Simulation summary

r²SCAN+rVV10 gives SnTaF7 (space group P21/m) a ΔEf of -3.18 eV atom⁻¹.
r2SCAN predicts that Ir1 O6 Sr3 Y1 (space group R-3c, No. 167) has a ΔEf of -2.76 eV atom⁻¹.
r2SCAN predicts that Zn4Si2O7(OH)2·H2O (space group Imm2) has a ΔEf of -1.88 eV atom⁻¹. When Zn4Si2O7(OH)2·H2O (Imm2) is measured, the formation enthalpy is -3865 kJ/mol for Zn4Si2H4O10, or -2.003 eV/atom (298.15 K, melt solution calorimetry).
r2SCAN gives C1 N2 Nd2 O2 (space group P-3m1, No. 164) a ΔEf of -2.27 eV atom⁻¹.
r2SCAN predicts that Ca4 Ir1 O6 (space group R-3c, No. 167) has a ΔEf of -2.60 eV atom⁻¹.
r2SCAN predicts that Ca3Ga4O9 (space group Cmm2) has a ΔEf of -2.57 eV atom⁻¹.
r²SCAN+U gives iseite (Mn2Mo3O8) a ΔEf of -1.96 eV atom⁻¹.
r²SCAN+rVV10 predicts that B1 PuTe has a ΔEf of -1.45 eV atom⁻¹.
r²SCAN+U+rVV10 predicts that Cl3 Cs1 V1 (space group P63/mmc, No. 194) has a ΔEf of -1.98 eV atom⁻¹.
r²SCAN+rVV10 gives P4 S12 U1 (space group I41/a, No. 88) a ΔEf of -0.54 eV atom⁻¹.
r2SCAN gives stibiocolumbite (NbSbO4) a ΔEf of -2.30 eV atom⁻¹.
r²SCAN+rVV10 predicts that As1 S2 (space group C2, No. 5) has a ΔEf of -0.13 eV atom⁻¹.
r2SCAN gives α-LiGaO2 a ΔEf of -2.18 eV atom⁻¹.
r²SCAN+U gives Ba2 Co1 O6 U1 (space group Fm-3m, No. 225) a ΔEf of -2.95 eV atom⁻¹.
r2SCAN gives N1 U1 (space group R-3m, No. 166) a ΔEf of -1.52 eV atom⁻¹. Measurements on N1 U1 (rock-salt, Fm-3m) find a formation enthalpy of -290.8 kJ/mol.
r²SCAN+rVV10 gives BaInAlTe4 (space group P4/nbm) a ΔEf of -1.01 eV atom⁻¹.
r2SCAN gives Se1 Zn1 (space group R3m, No. 160) a ΔEf of -0.85 eV atom⁻¹. Experiment gives Se1 Zn1 (F-43m) a formation enthalpy of -163.2 kJ/mol (298 K).
r²SCAN+rVV10 gives Bi2 Se3 (space group P21/m, No. 11) a ΔEf of -0.40 eV atom⁻¹. Experimentally, Bi2 Se3 (R-3m) has a formation enthalpy of -140.2 kJ/mol.
r2SCAN predicts that baddeleyite-type TiO2 (space group P21/c, No. 14) has a ΔEf of -3.29 eV atom⁻¹. As measured, TiO2 (rutile, P42/mnm) has a formation enthalpy of -218 kcal/mol, or -3.151 eV/atom (298 K).
r2SCAN gives α-Li3BN2 a ΔEf of -0.96 eV atom⁻¹. Experiment gives it a formation enthalpy of -534 kJ/mol (give or take 0.029).
r2SCAN gives Cr2 H6 In3 K1 O14 (space group R-3m, No. 166) a ΔEf of -1.64 eV atom⁻¹.
r2SCAN predicts that LaNi2P2 (space group I4/mmm) has a ΔEf of -1.06 eV atom⁻¹.
r²SCAN+rVV10 predicts that HfI3 (space group P63/mcm) has a ΔEf of -1.00 eV atom⁻¹.
r2SCAN predicts that Cd2 Mg1 O3 (space group Cmc21, No. 36) has a ΔEf of -1.74 eV atom⁻¹.